Calculated properties

According to RPBE, the (100) surface of IrCoSi2 in P21 (9.1 Å film) has a calculated bandgap energy of 0.00 eV.
According to r2SCAN, the (11-20) surface of GaAlB2N4 in P3m1 (7.2 Å film) (remark: doubtful: it includes the strain energy of another functional's geometry) has a surface energy σ of 0.85 J/m².
At the PBE level, a (010) slab of ZrP$_{2}$ in Pnma (5.3 Å thick layer) shows a surface energy σ of 1.17 J/m².
At the PBE level, Li$_{2}$CuO$_{2}$ in Immm shows an a-axis lattice constant of 2.905 angstrom, a length of lattice vector b of 3.721 angstrom, a cell parameter along the c axis of 9.325 angstrom, a mass density of 3.606 g/cc, a mean nearest-neighbour (NN) spacing of 1.962 angstrom and a closest atom–atom distance of 1.957 angstrom. Experimentally, Li2CuO2 (Immm) has a = 3.659, b = 2.863, c = 9.395 Å (powder XRD, on the paper's own axes) and a density of 3.68 g/cm³ (single crystal, X-ray diffraction).
According to PBEsol, the point defect $\mathrm{As_{S}}$ (site 1 of 4) in Cd$_{2}$Zn$_{3}$S$_{4}$Se in R3m (doped with 25% arsenic) has a calculated energy gap between occupied and unoccupied states of 0.000 eV.
At the PBEsol level, a (100) slab of KAg$_{2}$SbTe$_{4}$ in I$\bar{4}$2m (11.0 Å thick layer) shows a conduction band minimum below the vacuum level of 4.26 eV.
According to PBEsol, a (100) film of HfWNi4 (about 8 Å thick ({001} on the underlying tetragonal axes)) has a vacuum work function of 4.98 eV.
At the PBEsol level, Pt$_{2}$GeSi in Pmn2$_{1}$ shows a DOS near E$_{F}$ (about ±0.4 eV) of 0.252 states/eV per atom.